compound; space group; case; experiment; functional; remark; result
AlN; -; C dopant on a N site, -0.5% equibiaxial strain parallel to (0001), C doping level 5.56%; -; vdW-DF-cx; -; largest local spin magnetic moment μ_spin 0.505 Bohr magnetons
Fe2PtPd; Pmmm; (110) surface, 6.5 Å film; -; PET-OMat-S (machine-learned potential); -; E_surf 1.70 J/m²
ScGa3O6; R3; -; -; DFT-PBEsol; -; V/N 10.5 Å^3/atom
Pb5SSe4; C2/m; -; -; DFT-r2SCAN; -; "unit-cell edge length a 7.518 Å; unit-cell parameter b 4.339 Å; unit-cell edge length c 17.89 Å"
PtPdSi2; P21/m; Ge dopant on a Si site (site 1 of 2), doped with 25% germanium; -; DFT-PBE; -; D(E) averaged from about 0.4 eV below to about 0.4 eV above E_F 0.266 states/eV per atom
WSeTe; P-6m2; neutral Te-on-Se antisite, under -0.5% of biaxial strain in the (0001) plane, 24-atom cell; -; rev-vdW-DF2; -; "average displacement of first-nearest-neighbor atoms away from the defect site 0.049 Å; maximum change in position of a host atom 0.050 Å"
Hg4Te3Se; P-43m; -; -; DFT-PBEsol; -; formation energy per atom -0.15 eV atom⁻¹
CdZn2O3; P3m1; N dopant on an O site (next to 4 Zn), doped with 16.7% nitrogen; -; DFT-PBE; -; "unit-cell edge length a 3.339 Å; unit-cell edge length c 8.493 Å; ⟨d_NN⟩ (dopant site, 4-fold coordination) 2.013 Å; relative change in mean atomic volume -0.565 %"
Na2K2HCl3; I4/mmm; -; -; DFT-PBE; doubtful; directional harmonic mean hole mass ⟨1/m_h*⟩⁻¹ 3.779 m_e
Hg6SeTe5; Cm; (010) face, film thickness 6.8 Å; -; PBE+D3; doubtful: it includes the strain energy of another functional's geometry; E_surf 0.28 J/m²
HfZrCl8; P2; -; -; PBE+D3(BJ); -; "G_H 6.48 GPa; Hill-averaged Young's modulus 16.39 GPa; maximum zone-centre phonon frequency ω_max of the modelled cell 392.5 1/cm; ΔE_mix vs. P2/c HfCl4 and P2/c ZrCl4 -0.108 meV/atom"
Ca3PbF8; Cmmm; S dopant on a F site (next to 3 Ca, 6 F and 1 Pb), 1 in every 16 substituted; -; SevenNet-l3i5 (machine-learned potential); -; substitutional energy 5.78 eV
BiGaO3; R3c; -; -; DFT-PBEsol; -; V/N 12.0 Å^3/atom
InAlAsSb; R3m; (11-20) face, film thickness 4.4 Å; -; DFT-PBE; -; E_surf 0.40 J/m²
zircon-type HfSiO4; -; -; HfSiO4 (amorphous): band gap = 6.0 eV; DFT-r2SCAN; -; "calculated maximum gap around the Fermi energy 5.870 eV; calculated E_LUMO − E_HOMO 5.870 eV"
zincblende CdS; F-43m; -; volume = 24.81 Å³/atom (diffraction); PET-OMAD-S+D3(BJ) (machine-learned potential); -; V/N 24.0 Å^3/atom